First-principles data

formula  space group  case  theory  remark  result  measured
alpha-SnO  P4/nmm  sheet, 2 layers  vdW-DF-C09  -  ionization potential (IP) 4.42 eV  SnO (P4/nmm): ionisation energy = 4.65 eV (film, p-type, measured in air, photoelectron spectroscopy in air)
Sb2SSeTe  R3m, rhombohedral  neutral Sb_S, 35-atom cell, from the pure elements  PBE+D3(BJ)  -  defect formation enthalpy ΔHf 0.90 eV  -
(111)-oriented Rh surface  -  4.4 Å film  DFT (PBE)  -  workfunction 5.18 eV  work function = 5.46 eV (single crystal, (111) face, recommended value from a review of measurements)
LuNaS2  R-3m, rhombohedral  Sr_Lu, 1 in 7  DFT (PBE)  -  calculated maximum bandgap in the neighbourhood of the Fermi energy 2.432 eV; calculated E_gap (HOMO-LUMO) 0.000 eV  -
TaW2Mo2N5  P-6m2  Nb substituting for W, 1 in 8  r2SCAN meta-GGA  doubtful: the cells may differ in a second way, such as a distortion that only some of them made, so their differences needn't come from the stated change  substitutional energy -2.58 eV  -
NdB6  Pm-3m, cubic  -  SevenNet-l3i5 (machine-learned potential)  -  average volume per atom 10.1 Å^3/atom  volume = 10.05 Å³/atom (diffraction)
ZnSe  -  (10-10) film, about 10 Å thick  PBE+D3(BJ)  -  calculated Eg (direct) 1.647 eV  -
monoclinic NbAlO4  C2/m, monoclinic  neutral V_O (site 1 of 4), 36-atom cell  r2SCAN meta-GGA  -  calculated maximum bandgap in the neighbourhood of the Fermi energy 2.613 eV; calculated E_gap (HOMO-LUMO) 1.499 eV  -
α-V2O5  Pmmn  sheet, 2 layers  optB88-vdW  -  electron affinity (EA) 7.03 eV  V2O5 (Pmmn): electron affinity = 6.46 eV
(10-10)-oriented wurtzite AlP surface  P6_3mc, hexagonal  16.7 Å film  DFT (PBEsol)  -  ionization potential (IP) 5.69 eV  -
TiIrSi2  Pmc21  (010) surface, 13.9 Å film  vdW-DF-cx  -  calculated band gap Eg 0.00 eV  -
FeB-type LaSi  Pnma, orthorhombic  neutral V_La, 32-atom cell, Si-rich  r2SCAN+D3(BJ)-ATM  -  defect formation enthalpy ΔHf 1.51 eV  -